First-principles data

As measured, undoped MoO3 (orthorhombic layered, Pnma) has a band gap of 3.0 eV. When Mn_Mo in alpha-molybdic anhydride (space group Pnma, orthorhombic) (25% Mn) is calculated with HSE06, the computed maximum gap around the Fermi energy is 1.594 eV, the computed energy gap between occupied and unoccupied states is 1.594 eV, the cell spin magnetic moment is 1 μB and the largest on-site spin moment is 1.241 μB. When Mg_Ca (site 1 of 2) in AgBr6Ca2Na (space group R3, rhombohedral) (1 in 6) is calculated with HSE06, the computed maximum gap around the Fermi energy is 4.509 eV and the computed energy gap between occupied and unoccupied states is 4.509 eV.